Compound  Symmetry  System  Theory  Remark  Result  measured
Bi2RuTiO6  #25  -  r2SCAN  doubtful: it includes the strain energy of another functional's geometry  enthalpy of formation -1.63 eV atom⁻¹  -
cubic double perovskite Sr2CrReO6  -  +3% biaxial strain in the (111) plane  PBE  doubtful  magnetic moment 0.10 μB per atom  Sr2CrReO6 (Fm-3m): saturation moment per atom = 0.129 μB (film, magnetometry)
GeSiO4  #65  -  HSE06  -  calculated bandgap 4.70 eV  -
Ru2N  #166  -  PBE  -  cell volume per atom 11.2 Å^3/atom  -